Relaxed structures from a DFT study of Ag on Hf's site in HfSiO4 (I41/amd)

They can include metastable forms and reference structures, such as a clean host or a free molecule. Learned potentials proposed many of the starting structures, and made any amorphous part.

A periodic cell (AgHf15O64Si16, charge -3), relaxed in r2SCAN with forces of up to 0.20 eV/Å left:
96
Lattice="6.5812 -6.5812 5.9708 6.5812 6.5812 5.9708 -6.5812 -6.5812 5.9708" pbc="T T T"
O -1.23 -1.645 2.676
O 1.23 -1.644 2.675
Si 0 -1.646 3.732
Hf 3.298 1.652 3.73
O 3.279 -2.863 4.128
O 3.281 -0.43 4.129
O 0.002 -2.878 4.787
O 0.001 -0.416 4.789
Hf -0.001 -4.944 5.228
Si 3.235 -1.647 5.22
O -4.492 -4.94 5.625
O 2.072 -4.929 5.648
O 4.496 -4.939 5.624
O 2.072 1.635 5.65
O 4.495 1.647 5.626
O -2.071 -4.927 5.65
O 1.969 -1.647 6.238
O 4.341 -1.646 6.358
Si -3.296 -4.932 6.718
Si 3.297 -4.932 6.715
Hf -0.001 -1.645 6.728
Ag 6.582 -1.644 6.716
Si 3.296 1.639 6.717
Hf 6.582 4.937 6.706
O 0.001 -6.146 7.148
O 6.584 -3.886 7.076
O 0.001 -3.724 7.114
O 6.581 0.598 7.073
O 6.58 -6.257 7.196
O 6.581 2.968 7.2
O -3.298 -6.157 7.784
O 3.299 -6.155 7.783
O -3.287 -3.733 7.809
O 3.288 -3.735 7.807
O 3.289 0.439 7.807
O 3.301 2.863 7.784
Hf -3.286 -8.227 8.202
Hf 3.286 -8.227 8.203
Si 6.583 -4.991 8.214
Si 0 -4.922 8.216
Hf 3.35 -1.649 8.187
Si 6.581 1.701 8.214
O -1.227 -8.227 8.568
O 1.228 -8.228 8.567
O -1.221 -1.647 8.622
O 1.222 -1.647 8.622
O 5.231 -1.648 8.888
O 7.932 -1.647 8.891
O -1.239 -4.872 9.254
O 1.24 -4.872 9.254
O 5.365 -4.948 9.305
O 7.799 -4.949 9.307
O 5.363 1.655 9.305
O 7.798 1.654 9.305
Si 0 -8.228 9.669
Hf 3.284 -4.928 9.704
Si 0 -1.646 9.7
Si 6.58 -1.647 9.733
Hf 3.28 1.636 9.703
Hf 9.881 1.635 9.699
O 3.303 -9.443 10.098
O 3.301 -7.01 10.098
O 3.225 -2.885 10.149
O 9.937 -2.885 10.149
O 3.228 -0.408 10.148
O 9.936 -0.408 10.149
O -0.002 -9.577 10.515
O 0 -6.877 10.512
O 0 -2.867 10.78
O 6.582 -2.874 10.836
O 0 -0.426 10.78
O 6.581 -0.419 10.835
Hf 0.005 -11.459 11.219
Si 3.347 -8.226 11.189
Hf 0.002 -4.996 11.214
Hf 6.58 -4.932 11.201
Si 3.277 -1.646 11.187
Si 9.886 -1.646 11.188
O 2.086 -4.934 11.596
O 4.511 -4.946 11.62
O 4.614 -8.228 12.205
O 2.242 -8.228 12.328
O 2.077 -1.646 12.288
O 4.5 -1.646 12.255
O 8.662 -1.646 12.255
O 11.085 -1.646 12.289
Si 3.285 -4.943 12.686
Hf 6.58 -1.648 12.686
O 6.583 -6.15 13.086
O 6.582 -3.728 13.119
O 3.292 -6.141 13.778
O 3.28 -3.718 13.754
Hf 3.233 -8.226 14.156
Si 6.582 -4.951 14.187
O 5.343 -5.001 15.226
O 7.82 -5 15.226

A periodic cell (AgHf15O64Si16, charge -1), relaxed in r2SCAN with forces of up to 0.18 eV/Å left:
96
Lattice="6.5812 -6.5812 5.9708 6.5812 6.5812 5.9708 -6.5812 -6.5812 5.9708" pbc="T T T"
O -1.216 -1.646 2.644
O 1.217 -1.646 2.644
Si 0 -1.645 3.72
Hf 3.299 1.651 3.725
O 3.313 -2.861 4.137
O 3.313 -0.43 4.138
O 0.001 -2.87 4.785
O 0.001 -0.42 4.783
Hf 0 -4.943 5.227
Si 3.309 -1.646 5.225
O -4.508 -4.922 5.628
O -2.077 -4.927 5.634
O 2.079 -4.928 5.633
O 4.507 -4.922 5.626
O 2.078 1.637 5.633
O 4.509 1.633 5.628
O 2.061 -1.646 6.27
O 4.458 -1.648 6.38
Si -3.298 -4.927 6.712
Si 3.298 -4.927 6.712
Hf 0 -1.644 6.706
Si 3.297 1.636 6.711
Hf 6.583 4.936 6.714
Ag 6.582 -1.646 6.86
O 6.581 -3.682 7.049
O 0 -6.134 7.139
O 6.58 -6.099 7.14
O 0.001 -3.709 7.104
O 6.581 0.393 7.052
O 6.582 2.81 7.141
O -3.301 -6.149 7.788
O 3.303 -6.148 7.788
O -3.288 -3.72 7.8
O 3.288 -3.721 7.8
O 3.291 0.429 7.798
O 3.299 2.857 7.788
Hf -3.278 -8.227 8.199
Hf 3.278 -8.227 8.202
Si 0 -4.91 8.2
Si 6.582 -4.872 8.203
Hf 3.303 -1.645 8.228
Si 6.582 1.583 8.204
O -1.224 -8.221 8.567
O 1.224 -8.22 8.567
O -1.211 -1.646 8.614
O 1.211 -1.645 8.613
O 5.27 -1.648 8.843
O 7.891 -1.646 8.842
O -1.228 -4.868 9.259
O 1.228 -4.87 9.258
O 5.365 -4.874 9.281
O 7.798 -4.874 9.281
O 5.364 1.587 9.281
O 7.799 1.586 9.282
Si 0 -8.228 9.664
Hf 3.282 -4.93 9.699
Si 0 -1.646 9.704
Hf 3.28 1.638 9.697
Hf 9.882 1.639 9.692
Si 6.581 -1.646 9.773
O 3.268 -9.443 10.107
O 3.27 -7.011 10.108
O 3.23 -2.873 10.136
O 9.932 -2.872 10.136
O 3.232 -0.418 10.137
O 9.932 -0.419 10.137
O 0 -9.55 10.552
O -0.002 -6.914 10.566
O 0 -2.859 10.792
O -0.001 -0.435 10.794
O 6.582 -0.422 10.85
O 6.582 -2.869 10.851
Hf 0.002 -11.475 11.147
Hf 0.002 -4.982 11.147
Si 3.274 -8.227 11.195
Hf 6.581 -4.929 11.202
Si 3.27 -1.646 11.195
Si 9.893 -1.646 11.196
O 2.074 -4.949 11.6
O 4.504 -4.944 11.605
O 4.523 -8.228 12.239
O 2.126 -8.229 12.35
O 2.065 -1.645 12.288
O 4.494 -1.646 12.259
O 8.669 -1.645 12.26
O 11.099 -1.646 12.288
Si 3.285 -4.946 12.683
Hf 6.581 -1.644 12.705
O 6.582 -6.162 13.073
O 6.583 -3.734 13.116
O 3.292 -6.154 13.769
O 3.282 -3.723 13.758
Hf 3.278 -8.226 14.195
Si 6.581 -4.963 14.17
O 5.355 -5.011 15.229
O 7.809 -5.011 15.228

A periodic cell (AgHf15O64Si16, charge -1, atomic moments summing to 1.9 μB), relaxed in r2SCAN with forces of up to 0.13 eV/Å left:
96
Lattice="6.5812 -6.5812 5.9708 6.5812 6.5812 5.9708 -6.5812 -6.5812 5.9708" pbc="T T T"
O -1.223 -1.646 2.649
O 1.223 -1.646 2.65
Si 0 -1.646 3.715
Hf 3.297 1.646 3.722
O 3.3 -2.861 4.135
O 3.3 -0.43 4.135
O 0 -2.863 4.791
O 0 -0.428 4.791
Hf 0 -4.925 5.231
Si 3.298 -1.646 5.22
O -4.5 -4.945 5.621
O -2.072 -4.931 5.639
O 2.073 -4.931 5.638
O 4.5 -4.945 5.62
O 2.073 1.64 5.638
O 4.5 1.655 5.62
O 2.047 -1.646 6.271
O 4.443 -1.646 6.354
Si -3.296 -4.935 6.71
Si 3.296 -4.935 6.709
Hf 0 -1.644 6.697
Si 3.296 1.643 6.709
Hf 6.583 4.937 6.699
Ag 6.582 -1.646 6.99
O 0 -6.139 7.141
O 6.582 -3.776 7.089
O 0.001 -3.71 7.109
O 6.581 0.485 7.089
O 6.581 -6.177 7.152
O 6.581 2.887 7.152
O -3.296 -6.153 7.786
O 3.297 -6.152 7.787
O -3.292 -3.723 7.792
O 3.292 -3.724 7.793
O 3.294 0.432 7.792
O 3.297 2.861 7.787
Hf -3.283 -8.227 8.201
Hf 3.283 -8.227 8.203
Si 0 -4.915 8.205
Si 6.582 -4.948 8.21
Hf 3.268 -1.646 8.182
Si 6.582 1.658 8.21
O -1.221 -8.226 8.589
O 1.221 -8.225 8.588
O -1.212 -1.646 8.61
O 1.212 -1.645 8.609
O 5.31 -1.647 8.78
O 7.853 -1.646 8.78
O -1.23 -4.877 9.259
O 1.231 -4.877 9.258
O 5.366 -4.926 9.294
O 7.796 -4.926 9.295
O 5.366 1.635 9.294
O 7.796 1.635 9.295
Si 0 -8.227 9.697
Hf 3.285 -4.934 9.697
Si 0 -1.645 9.7
Hf 3.283 1.643 9.698
Hf 9.88 1.644 9.693
Si 6.581 -1.646 9.788
O 3.283 -9.443 10.105
O 3.283 -7.011 10.106
O 3.278 -2.863 10.111
O 9.886 -2.863 10.111
O 3.279 -0.428 10.111
O 9.885 -0.428 10.111
O 0 -9.543 10.595
O 0 -6.912 10.598
O -0.001 -2.864 10.776
O 6.582 -2.873 10.833
O 0 -0.429 10.777
O 6.581 -0.419 10.833
Hf 0.002 -11.467 11.179
Si 3.284 -8.227 11.19
Hf 0.002 -4.987 11.178
Hf 6.581 -4.947 11.202
Si 3.287 -1.645 11.186
Si 9.876 -1.646 11.186
O 2.082 -4.927 11.592
O 4.509 -4.941 11.609
O 4.536 -8.228 12.241
O 2.138 -8.227 12.324
O 2.077 -1.646 12.269
O 4.508 -1.645 12.259
O 8.656 -1.646 12.259
O 11.087 -1.646 12.269
Si 3.286 -4.938 12.681
Hf 6.581 -1.646 12.732
O 6.582 -6.162 13.078
O 6.582 -3.732 13.113
O 3.288 -6.15 13.763
O 3.285 -3.72 13.758
Hf 3.313 -8.227 14.15
Si 6.581 -4.958 14.176
O 5.351 -4.997 15.23
O 7.812 -4.997 15.229

A periodic cell (AgHf15O64Si16, charge +1), relaxed in r2SCAN with forces of up to 0.17 eV/Å left:
96
Lattice="6.5812 -6.5812 5.9708 6.5812 6.5812 5.9708 -6.5812 -6.5812 5.9708" pbc="T T T"
O -1.214 -1.651 2.645
O 1.215 -1.651 2.645
Si 0 -1.648 3.723
Hf 3.293 1.64 3.735
O 3.314 -2.867 4.144
O 3.309 -0.434 4.143
O 0 -2.868 4.798
O 0 -0.43 4.798
Hf 0 -4.928 5.241
Si 3.317 -1.65 5.221
O -4.509 -4.934 5.635
O -2.074 -4.935 5.647
O 2.075 -4.935 5.646
O 4.509 -4.935 5.634
O 2.075 1.635 5.646
O 4.51 1.636 5.634
O 2.08 -1.653 6.286
O 4.474 -1.637 6.374
Si -3.298 -4.934 6.72
Si 3.298 -4.934 6.72
Hf 0 -1.647 6.695
Si 3.298 1.636 6.719
Hf 6.582 4.934 6.712
Ag 6.58 -1.65 7.028
O 6.581 -6.095 7.145
O 0 -3.71 7.115
O 6.58 -3.68 7.097
O 6.58 0.382 7.098
O 6.581 2.8 7.144
O 0 -6.142 7.156
O -3.3 -6.153 7.799
O 3.3 -6.152 7.8
O -3.295 -3.72 7.802
O 3.296 -3.72 7.802
O 3.293 0.421 7.802
O 3.301 2.854 7.799
Hf -3.289 -8.23 8.21
Hf 3.289 -8.23 8.21
Si 0 -4.912 8.211
Si 6.581 -4.892 8.232
Hf 3.245 -1.65 8.218
Si 6.582 1.597 8.231
O -1.222 -8.23 8.6
O 1.223 -8.23 8.599
O -1.205 -1.649 8.617
O 1.204 -1.649 8.617
O 5.309 -1.658 8.798
O 7.85 -1.659 8.794
O -1.227 -4.871 9.273
O 1.227 -4.87 9.273
O 5.363 -4.89 9.302
O 7.799 -4.89 9.302
O 5.363 1.595 9.3
O 7.799 1.595 9.301
Si 0.001 -8.228 9.695
Hf 3.287 -4.941 9.709
Si 0 -1.649 9.713
Hf 3.285 1.64 9.707
Hf 9.876 1.641 9.705
Si 6.581 -1.651 9.817
O 3.269 -9.448 10.114
O 3.274 -7.015 10.113
O 3.276 -2.866 10.125
O 9.887 -2.866 10.124
O 3.277 -0.433 10.123
O 9.886 -0.433 10.123
O -0.001 -9.542 10.6
O -0.001 -6.914 10.598
O -0.001 -2.861 10.799
O 0 -0.438 10.798
O 6.582 -2.877 10.854
O 6.583 -0.421 10.85
Hf 0.001 -11.493 11.16
Si 3.265 -8.231 11.192
Hf 0.001 -4.967 11.162
Hf 6.581 -4.955 11.215
Si 3.285 -1.649 11.203
Si 9.879 -1.648 11.204
O 2.072 -4.946 11.606
O 4.506 -4.946 11.618
O 2.109 -8.219 12.343
O 4.503 -8.234 12.257
O 2.069 -1.649 12.278
O 4.506 -1.648 12.271
O 8.657 -1.649 12.272
O 11.095 -1.649 12.278
Si 3.284 -4.946 12.69
Hf 6.582 -1.649 12.742
O 6.582 -6.169 13.086
O 6.582 -3.736 13.128
O 3.288 -6.161 13.773
O 3.28 -3.727 13.769
Hf 3.335 -8.231 14.186
Si 6.582 -4.967 14.182
O 5.356 -5.006 15.244
O 7.807 -5.007 15.244

A periodic cell (AgHf15O64Si16, charge +1, atomic moments summing to 1.8 μB), relaxed in r2SCAN with forces of up to 0.24 eV/Å left:
96
Lattice="6.5812 -6.5812 5.9708 6.5812 6.5812 5.9708 -6.5812 -6.5812 5.9708" pbc="T T T"
O -1.219 -1.651 2.64
O 1.207 -1.65 2.642
Si -0.006 -1.65 3.721
Hf 3.283 1.641 3.735
O 3.309 -2.864 4.14
O 3.31 -0.435 4.141
O -0.005 -2.869 4.795
O -0.005 -0.431 4.795
Hf -0.006 -4.927 5.241
Si 3.313 -1.65 5.223
O -4.516 -4.935 5.635
O -2.08 -4.937 5.641
O 2.069 -4.934 5.641
O 4.503 -4.937 5.631
O 2.068 1.635 5.641
O 4.504 1.639 5.631
O 2.071 -1.65 6.282
O 4.47 -1.652 6.376
Si -3.301 -4.937 6.715
Si 3.291 -4.935 6.716
Hf -0.004 -1.649 6.697
Si 3.291 1.636 6.716
Hf 6.575 4.933 6.712
Ag 6.563 -1.65 7.017
O 6.575 -6.098 7.14
O -0.006 -3.711 7.117
O 6.57 -3.683 7.085
O 6.572 0.384 7.085
O 6.576 2.8 7.14
O -0.007 -6.147 7.154
O -3.304 -6.154 7.796
O 3.294 -6.153 7.796
O -3.293 -3.723 7.799
O 3.285 -3.722 7.799
O 3.286 0.422 7.798
O 3.294 2.853 7.797
Hf -3.304 -8.231 8.201
Hf 3.285 -8.23 8.202
Si -0.001 -4.916 8.207
Si 6.574 -4.893 8.225
Hf 3.234 -1.65 8.21
Si 6.575 1.595 8.225
O -1.228 -8.23 8.594
O 1.219 -8.229 8.589
O -1.213 -1.65 8.616
O 1.198 -1.649 8.614
O 7.836 -1.654 8.78
O 5.3 -1.648 8.803
O -1.228 -4.887 9.274
O 1.218 -4.882 9.276
O 5.359 -4.892 9.297
O 7.792 -4.892 9.294
O 5.359 1.591 9.296
O 7.792 1.593 9.295
Si -0.001 -8.231 9.675
Hf 3.282 -4.94 9.702
Si -0.007 -1.65 9.708
Hf 3.28 1.64 9.704
Hf 9.866 1.64 9.706
Si 6.576 -1.65 9.815
O 3.265 -9.447 10.112
O 3.267 -7.016 10.113
O 3.266 -2.866 10.12
O 9.882 -2.865 10.116
O 3.266 -0.434 10.12
O 9.88 -0.435 10.116
O -0.015 -9.539 10.591
O -0.017 -6.923 10.593
O -0.007 -2.861 10.793
O 6.58 -2.879 10.847
O -0.007 -0.439 10.794
O 6.583 -0.421 10.846
Hf -0.004 -11.515 11.165
Si 3.264 -8.232 11.194
Hf 6.574 -4.954 11.211
Hf -0.003 -4.947 11.165
Si 3.278 -1.649 11.2
Si 9.875 -1.65 11.198
O 2.066 -4.946 11.605
O 4.501 -4.944 11.611
O 2.103 -8.231 12.34
O 4.506 -8.232 12.253
O 2.061 -1.65 12.277
O 8.655 -1.651 12.267
O 4.501 -1.649 12.268
O 11.092 -1.65 12.274
Si 3.28 -4.944 12.687
Hf 6.581 -1.65 12.724
O 6.575 -6.169 13.086
O 6.576 -3.733 13.126
O 3.287 -6.158 13.77
O 3.277 -3.727 13.768
Hf 3.33 -8.231 14.173
Si 6.58 -4.964 14.178
O 5.354 -4.994 15.245
O 7.799 -5 15.247

A periodic cell (AgHf15O64Si16, charge -2, atomic moments summing to 1 μB), relaxed in r2SCAN with forces of up to 0.17 eV/Å left:
96
Lattice="6.5812 -6.5812 5.9708 6.5812 6.5812 5.9708 -6.5812 -6.5812 5.9708" pbc="T T T"
O -1.224 -1.649 2.666
O 1.225 -1.649 2.666
Si 0 -1.65 3.731
Hf 3.297 1.647 3.728
O 3.306 -2.866 4.14
O 3.308 -0.435 4.142
O 0 -2.877 4.793
O 0 -0.427 4.797
Hf 0 -4.948 5.228
Si 3.288 -1.651 5.233
O -4.499 -4.941 5.628
O -2.073 -4.934 5.643
O 2.075 -4.934 5.642
O 4.501 -4.941 5.628
O 2.075 1.634 5.642
O 4.501 1.641 5.628
O 2.031 -1.651 6.265
O 4.43 -1.651 6.372
Si -3.296 -4.936 6.717
Si 3.297 -4.936 6.716
Ag 6.582 -1.651 6.721
Hf 0 -1.65 6.718
Si 3.296 1.634 6.716
Hf 6.584 4.933 6.714
O 0 -6.147 7.146
O 6.582 -3.798 7.062
O 0.001 -3.722 7.111
O 6.581 0.499 7.06
O 6.582 -6.198 7.165
O 6.582 2.899 7.168
O -3.296 -6.159 7.789
O 3.297 -6.158 7.789
O -3.289 -3.731 7.804
O 3.29 -3.733 7.804
O 3.29 0.43 7.804
O 3.299 2.856 7.79
Hf -3.284 -8.232 8.205
Hf 3.284 -8.231 8.206
Si 0 -4.921 8.21
Si 6.582 -4.943 8.199
Hf 3.332 -1.652 8.216
Si 6.582 1.641 8.199
O -1.225 -8.233 8.564
O 1.226 -8.232 8.564
O -1.216 -1.652 8.618
O 1.217 -1.652 8.618
O 5.254 -1.649 8.859
O 7.91 -1.649 8.86
O -1.232 -4.878 9.261
O 1.232 -4.878 9.26
O 5.367 -4.927 9.29
O 7.797 -4.927 9.292
O 5.367 1.623 9.291
O 7.797 1.622 9.292
Si 0.001 -8.232 9.659
Hf 3.284 -4.934 9.703
Si 0.001 -1.651 9.702
Si 6.582 -1.651 9.745
Hf 3.282 1.632 9.704
Hf 9.881 1.633 9.7
O 3.277 -9.447 10.111
O 3.276 -7.016 10.112
O 3.229 -2.883 10.142
O 9.935 -2.883 10.142
O 3.229 -0.418 10.142
O 9.936 -0.419 10.142
O 0.001 -9.559 10.545
O 0 -6.904 10.543
O 0 -2.867 10.786
O 6.581 -2.876 10.838
O 0 -0.434 10.784
O 6.582 -0.427 10.841
Hf 0.002 -11.481 11.19
Si 3.294 -8.232 11.203
Hf 0.003 -4.983 11.187
Hf 6.581 -4.934 11.197
Si 3.272 -1.651 11.193
Si 9.892 -1.651 11.193
O 2.082 -4.941 11.6
O 4.508 -4.948 11.614
O 4.551 -8.233 12.235
O 2.152 -8.232 12.341
O 2.072 -1.651 12.292
O 4.497 -1.651 12.257
O 8.667 -1.651 12.257
O 11.092 -1.652 12.292
Si 3.286 -4.947 12.687
Hf 6.581 -1.652 12.688
O 6.582 -6.161 13.082
O 6.582 -3.736 13.116
O 3.293 -6.152 13.775
O 3.283 -3.725 13.761
Hf 3.25 -8.232 14.184
Si 6.582 -4.961 14.181
O 5.351 -5.003 15.233
O 7.813 -5.004 15.232

A periodic cell (AgHf15O64Si16, atomic moments summing to 0.9 μB), relaxed in r2SCAN with forces of up to 0.17 eV/Å left:
96
Lattice="6.5812 -6.5812 5.9708 6.5812 6.5812 5.9708 -6.5812 -6.5812 5.9708" pbc="T T T"
O -1.212 -1.653 2.655
O 1.225 -1.654 2.659
Si 0.006 -1.654 3.73
Hf 3.305 1.635 3.728
O 3.34 -2.87 4.146
O 3.35 -0.441 4.148
O 0.005 -2.875 4.799
O 0.007 -0.436 4.806
Hf 0.007 -4.945 5.235
Si 3.351 -1.657 5.231
O -4.502 -4.941 5.633
O -2.07 -4.939 5.638
O 2.085 -4.94 5.636
O 4.516 -4.946 5.632
O 2.083 1.628 5.636
O 4.512 1.642 5.63
O 2.108 -1.653 6.281
O 4.516 -1.666 6.393
Si -3.289 -4.939 6.718
Si 3.304 -4.941 6.717
Hf 0.02 -1.655 6.711
Ag 6.641 -1.698 6.749
Si 3.302 1.632 6.716
Hf 6.59 4.916 6.722
O 6.606 -3.746 7.04
O 6.603 0.406 7.041
O 6.584 -6.138 7.143
O 0.007 -3.717 7.107
O 0.005 -6.151 7.152
O 6.587 2.816 7.151
O -3.289 -6.159 7.796
O 3.304 -6.162 7.795
O -3.287 -3.724 7.8
O 3.299 -3.731 7.801
O 3.29 0.422 7.803
O 3.306 2.851 7.796
Hf -3.283 -8.236 8.201
Hf 3.293 -8.237 8.207
Si 0.006 -4.917 8.204
Si 6.59 -4.914 8.212
Hf 3.306 -1.658 8.24
Si 6.591 1.578 8.204
O 1.227 -8.256 8.576
O -1.218 -8.249 8.569
O -1.201 -1.659 8.618
O 1.215 -1.657 8.609
O 5.26 -1.658 8.833
O 7.849 -1.633 8.793
O -1.221 -4.867 9.265
O 1.233 -4.873 9.265
O 5.372 -4.901 9.285
O 7.806 -4.91 9.287
O 5.375 1.578 9.286
O 7.804 1.586 9.288
Si 0.001 -8.199 9.647
Hf 3.287 -4.935 9.702
Si 0.012 -1.659 9.703
Hf 3.296 1.627 9.703
Hf 9.88 1.637 9.7
Si 6.548 -1.649 9.767
O 3.266 -9.455 10.12
O 3.251 -7.02 10.117
O 3.232 -2.88 10.138
O 9.892 -2.868 10.123
O 3.228 -0.427 10.139
O 9.915 -0.435 10.127
O -0.009 -9.494 10.623
O 0.008 -6.902 10.564
O 0.01 -2.862 10.798
O 6.604 -2.877 10.831
O 0.009 -0.444 10.786
O 6.593 -0.431 10.843
Hf 0.007 -11.539 11.168
Si 3.27 -8.237 11.193
Hf 0.01 -4.96 11.16
Hf 6.589 -4.942 11.202
Si 3.272 -1.654 11.2
Si 9.89 -1.652 11.203
O 2.083 -4.95 11.604
O 4.514 -4.953 11.609
O 4.498 -8.229 12.257
O 2.07 -1.655 12.295
O 4.503 -1.654 12.256
O 11.105 -1.659 12.281
O 8.672 -1.649 12.271
O 2.109 -8.249 12.368
Si 3.294 -4.95 12.687
Hf 6.584 -1.655 12.693
O 6.591 -6.173 13.096
O 6.585 -3.74 13.104
O 3.303 -6.164 13.774
O 3.288 -3.732 13.766
Hf 3.319 -8.235 14.205
Si 6.586 -4.956 14.172
O 5.37 -4.977 15.25
O 7.802 -4.96 15.252

A periodic cell (AgHf15O64Si16, charge -1, atomic moments summing to 1.9 μB), relaxed in r2SCAN with forces of up to 0.25 eV/Å left:
96
Lattice="6.5812 -6.5812 5.9708 6.5812 6.5812 5.9708 -6.5812 -6.5812 5.9708" pbc="T T T"
O -1.219 -1.642 2.663
O 1.224 -1.641 2.669
Si 0.001 -1.645 3.737
Hf 3.301 1.65 3.728
O 3.309 -2.862 4.142
O 3.325 -0.432 4.144
O 0 -2.87 4.799
O 0 -0.423 4.808
Hf 0 -4.941 5.224
Si 3.304 -1.649 5.231
O -4.508 -4.934 5.636
O -2.074 -4.934 5.641
O 2.076 -4.93 5.639
O 4.506 -4.946 5.632
O 2.073 1.637 5.641
O 4.497 1.658 5.629
O 2.056 -1.641 6.274
O 4.461 -1.661 6.369
Ag 6.622 -1.761 6.63
Si -3.294 -4.933 6.718
Si 3.294 -4.935 6.718
Hf 0.009 -1.647 6.718
Si 3.292 1.642 6.718
Hf 6.584 4.918 6.724
O 6.582 -3.821 7.06
O 0.001 -3.718 7.111
O 6.582 0.475 7.058
O 6.578 -6.185 7.153
O 0.001 -6.15 7.153
O 6.579 2.888 7.168
O -3.292 -6.155 7.792
O 3.292 -6.156 7.791
O -3.291 -3.725 7.802
O 3.292 -3.73 7.804
O 3.276 0.438 7.808
O 3.297 2.861 7.794
Hf -3.294 -8.227 8.203
Hf 3.295 -8.227 8.206
Si 6.582 -4.959 8.221
Si 0 -4.916 8.211
Hf 3.324 -1.649 8.219
Si 6.583 1.621 8.195
O 1.224 -8.253 8.581
O -1.222 -8.245 8.573
O -1.22 -1.652 8.624
O 1.212 -1.652 8.614
O 7.844 -1.631 8.747
O 5.249 -1.647 8.827
O -1.229 -4.871 9.269
O 1.228 -4.874 9.268
O 5.363 -4.928 9.293
O 7.801 -4.936 9.293
O 5.368 1.617 9.289
O 7.796 1.625 9.289
Si -0.002 -8.174 9.646
Hf 3.278 -4.926 9.705
Si 0.001 -1.655 9.698
Si 6.563 -1.641 9.724
Hf 3.294 1.637 9.707
Hf 9.866 1.643 9.701
O 3.289 -9.445 10.111
O 3.275 -7.012 10.113
O 3.23 -2.874 10.14
O 9.888 -2.865 10.127
O 3.221 -0.413 10.141
O 9.905 -0.42 10.129
O 0.004 -6.882 10.566
O -0.016 -9.447 10.671
O 0.002 -2.856 10.795
O 6.601 -2.867 10.813
O 0.002 -0.434 10.778
O 6.593 -0.425 10.824
Hf 0.001 -11.546 11.191
Si 3.308 -8.23 11.192
Hf 0.003 -4.952 11.209
Hf 6.581 -4.93 11.199
Si 3.269 -1.644 11.194
Si 9.882 -1.644 11.195
O 2.084 -4.935 11.604
O 4.511 -4.939 11.614
O 2.151 -8.243 12.331
O 4.539 -8.221 12.252
O 2.069 -1.646 12.294
O 4.5 -1.645 12.255
O 8.668 -1.643 12.271
O 11.094 -1.648 12.279
Si 3.291 -4.94 12.689
Hf 6.583 -1.647 12.668
O 6.584 -6.153 13.107
O 6.58 -3.725 13.101
O 3.307 -6.147 13.777
O 3.284 -3.719 13.765
Hf 3.265 -8.228 14.187
Si 6.581 -4.936 14.18
O 5.366 -4.936 15.26
O 7.795 -4.926 15.261

A periodic cell (AgHf15O64Si16, atomic moments summing to 0.9 μB), relaxed in r2SCAN:
96
Lattice="6.5812 -6.5812 5.9708 6.5812 6.5812 5.9708 -6.5812 -6.5812 5.9708" pbc="T T T"
O -1.217 -1.65 2.635
O 1.218 -1.65 2.636
Si 0 -1.651 3.71
Hf 3.299 1.64 3.727
O 3.309 -2.866 4.136
O 3.31 -0.435 4.138
O 0 -2.87 4.785
O 0.001 -0.432 4.786
Hf 0.001 -4.93 5.238
Si 3.315 -1.651 5.219
O -4.507 -4.938 5.625
O -2.076 -4.935 5.637
O 2.077 -4.935 5.637
O 4.508 -4.938 5.625
O 2.077 1.634 5.637
O 4.509 1.637 5.625
O 2.067 -1.651 6.273
O 4.46 -1.652 6.376
Si -3.298 -4.937 6.711
Si 3.299 -4.937 6.712
Hf 0.001 -1.651 6.692
Si 3.299 1.635 6.711
Hf 6.582 4.93 6.701
Ag 6.582 -1.651 7.007
O 0 -6.139 7.141
O 6.582 -6.103 7.14
O 0.001 -3.709 7.107
O 6.582 -3.687 7.089
O 6.582 0.386 7.089
O 6.583 2.802 7.142
O -3.301 -6.155 7.791
O 3.301 -6.155 7.79
O -3.291 -3.724 7.795
O 3.291 -3.723 7.795
O 3.29 0.421 7.793
O 3.301 2.853 7.791
Hf -3.28 -8.232 8.201
Hf 3.281 -8.232 8.201
Si 0.001 -4.914 8.202
Si 6.582 -4.9 8.223
Hf 3.245 -1.651 8.202
Si 6.582 1.598 8.224
O -1.218 -8.232 8.591
O 1.219 -8.231 8.591
O -1.206 -1.65 8.611
O 1.207 -1.65 8.611
O 5.314 -1.651 8.78
O 7.849 -1.652 8.78
O -1.227 -4.876 9.261
O 1.228 -4.876 9.262
O 5.365 -4.895 9.294
O 7.799 -4.895 9.294
O 5.365 1.592 9.294
O 7.799 1.593 9.294
Si 0.001 -8.232 9.7
Hf 3.284 -4.941 9.696
Si 0 -1.651 9.708
Hf 3.284 1.64 9.696
Hf 9.88 1.64 9.697
Si 6.581 -1.651 9.807
O 3.273 -9.447 10.107
O 3.273 -7.016 10.109
O 3.281 -2.867 10.114
O 9.883 -2.867 10.114
O 3.282 -0.434 10.114
O 9.883 -0.434 10.114
O 0.001 -9.543 10.605
O 0.001 -6.92 10.605
O 0.001 -2.864 10.789
O 6.581 -2.878 10.84
O 0.001 -0.438 10.79
O 6.582 -0.425 10.84
Hf 0 -11.476 11.145
Hf 0 -4.987 11.146
Si 3.267 -8.232 11.19
Hf 6.582 -4.953 11.209
Si 3.287 -1.65 11.194
Si 9.878 -1.651 11.194
O 2.074 -4.944 11.595
O 4.506 -4.947 11.608
O 4.515 -8.233 12.244
O 2.123 -8.233 12.347
O 2.07 -1.651 12.269
O 4.507 -1.65 12.265
O 8.657 -1.651 12.264
O 11.094 -1.65 12.269
Si 3.284 -4.946 12.682
Hf 6.582 -1.65 12.743
O 6.582 -6.172 13.077
O 6.582 -3.742 13.113
O 3.291 -6.16 13.764
O 3.281 -3.729 13.762
Hf 3.337 -8.232 14.174
Si 6.582 -4.968 14.173
O 5.354 -5.007 15.232
O 7.81 -5.007 15.233
